formula	space group	case	method	remark	result	experimental value
double perovskite LiLa2RuO6	-	+1.5% isotropic strain within the (100) plane	PET-OMat-S (machine-learned potential)	not the ground state	E_strained − E_unstrained 3.097 meV/atom; average in-plane stress (tensile positive) 2.592 GPa	-
W2CoAg intermetallic	Pmmm	-	DFT (PBEsol)	doubtful: it includes the strain energy of another functional's geometry	E_form 0.45 eV atom⁻¹	-
platinum telluride (PtTe2)	-	2D slab, +4% in-plane biaxial strain	HSE06@PBE	-	calculated band gap 0.90 eV	-
anatase TiO2	I4_1/amd	-	GW (G0W0 from PBE)	-	calculated lowest direct band-gap energy E_dir 4.016 eV	smallest direct gap 3.5 eV (anatase)
ordered Ge0.625Si0.375	P3m1	-1.2% isotropic strain within the (0001) plane	DFT (PBEsol)	-	atomic volume 21.4 Å³ per atom	-
Cu2ZnSnSe4	I-42m	-	DFT (LDA)	doubtful: it includes the strain energy of another functional's geometry	E_form -0.35 eV atom⁻¹	Cu2ZnSnSe4 (I-4): formation enthalpy -392 kJ/mol (calorimetry of direct synthesis from the elements)
cadmium telluride (CdTe)	-	+3% (111) biaxial strain, out-of-plane dimension fixed	PET-MAD-S 1.6+D3(BJ) (machine-learned potential)	without LO-TO splitting	maximum zone-center phonon frequency (no LO-TO splitting) 128 1/cm	unstrained CdTe (F-43m): highest zone-centre phonon 141 cm⁻¹ (Raman scattering)
ordered WSe0.5Te1.5	P3m1	-	HSE06@PBE	-	calculated lowest direct band-gap energy E_dir 1.396 eV	-